Calculated properties

tetragonal BaO$_{6}$SrTi$_{2}$ (P4mm) by DFT-PBE -> mean atomic volume 13 Å³ per atom
orthorhombic MgO$_{3}$Zn$_{2}$ (Cmc2$_{1}$), under uniaxial strain of -1.6% in the [010] direction by DFT-PBE -> maximum first-shell Mg–neighbour separation r$_{max}$ 1.994 Å, average transverse strain 0.548 %
cubic Al$_{3}$Co (Pm$\bar{3}$m) by DFT-r2SCAN (remark: doubtful) -> average Fermi velocity 5.818 10⁵ m/s
hexagonal InS (P6$_{3}$/mmc) by HSE06+D3(BJ) -> calculated minimum direct band gap 1.734 eV; vs experimental value: InS (orthorhombic, Pnnm): smallest direct gap = 2.58 eV (single crystal, 10 K, optical absorption)
cubic AlN$_{4}$Sc$_{3}$ (P$\bar{4}$3m), under uniaxial strain of -1.5% in the [110] direction by DFT-r2SCAN -> CBM effective mass 0.49 m0
tetragonal O$_{6}$Pb$_{2}$SnTi (P4/mmm) by DFT (LDA) -> calculated minimum direct band gap 2.352 eV
rhombohedral LuO$_{6}$ScY$_{2}$ (R3), R3 site ordering, fraction of unlike pairs = 50% by DFT-PBE -> ΔH$_{f}$ -3.6 eV/atom
monoclinic Ge$_{5}$Si$_{7}$ (Cm) by MACE-MPA-0 (machine-learned potential) -> Hill shear modulus 44.38 GPa, VRH Young's modulus 112.1 GPa, ν$_{H}$ 0.263, Vickers hardness H$_{V}$ from an empirical formula 6.702 GPa, longitudinal acoustic velocity (polycrystalline average) 6.191 km s⁻¹, S-wave velocity of the polycrystalline material 3.510 km s⁻¹